{"compound": "HfZrS3Se", "space_group": "Cm", "method": "optB88-vdW", "remark": "doubtful", "average electron effective mass [m_0]": 0.55}
{"compound": "(0 1 0) WMoGeSi3 surface", "space_group": "Amm2", "system": "film thickness 4.6 Å", "method": "GGA-PBE", "remark": "doubtful", "near-Fermi-level density of states (DOS, window half-width ≈ 0.2 eV) [states/eV per atom]": 0.716}
{"compound": "tetragonal barium titanate", "system": "neutral Ba vacancy, -1% biaxial (001) strain, 40-atom supercell, elemental reference states", "method": "PET-OMat-S (machine-learned potential)", "defect formation enthalpy ΔHf [eV]": 7.72}
{"compound": "cubic double perovskite barium magnesium rhenium oxide", "system": "neutral O vacancy, simulation box of 30 atoms", "method": "GGA-PBE", "mean radial displacement of the defect's first coordination shell (positive outward) [angstrom]": 0.069, "greatest distance moved by any host atom [angstrom]": 0.120}
{"compound": "(1 0 0) ordered Hf0.5Ti0.5O2 surface", "space_group": "C2", "system": "film thickness 9.7 Å", "method": "HSEsol", "theoretical band gap [eV]": 4.59, "experimental value": "Hf0.5Ti0.5O2 (orthorhombic, Pbcn): optical gap = 3.42 eV (film, annealed, indirect allowed transition, XPS Hf:Ti 0.38:0.62, optical absorption)"}
{"compound": "Ag", "space_group": "Fm-3m", "method": "WC", "volume per atom [Å3/atom]": 16.7, "experimental value": "volume = 17.05 Å³/atom (293 K, diffraction)"}
{"compound": "α-germanium nitride", "system": "neutral N vacancy (site 2 of 4), simulation box of 28 atoms", "method": "GGA-PBE", "remark": "doubtful: the moment doesn't fit the electron count, so bands are partly filled on this k-mesh", "M_tot per cell [μB]": 0.552, "maximum site-projected spin moment [μB]": 0.027}
{"compound": "Na6SiTe", "space_group": "P-6m2", "system": "(11-20) surface, 8.0 Å film", "method": "GGA-PBE", "mean nearest-neighbor separation [angstrom]": 3.021, "slab thickness between the outermost nuclei [angstrom]": 6.411, "closest atom–atom distance [angstrom]": 2.869}
{"compound": "AuAsP2Se7", "space_group": "C2", "system": "two-dimensional crystal, 1-layer-thick film", "method": "DFT-LDA", "average electron effective mass [m_0]": 0.24}
{"compound": "(1 1 0) ordered CsBr0.5I0.5 surface", "space_group": "P4/mmm", "system": "film thickness 9.3 Å", "method": "r2SCAN meta-GGA", "mean nearest-neighbor separation [angstrom]": 3.770, "slab thickness between the outermost nuclei [angstrom]": 6.618, "closest atom–atom distance [angstrom]": 3.678}
{"compound": "CaCuP", "space_group": "P6_3/mmc", "system": "Cu-site Mg, 1 of 8 replaced", "method": "DFT-LDA", "remark": "doubtful: it includes the strain energy of another functional's geometry", "substitutional energy [eV]": 1.19}
{"compound": "Cu2WS2Se2", "space_group": "P2", "system": "two-dimensional crystal, 2 monolayers", "method": "PBE+D3(BJ)", "EA [eV]": 4.12}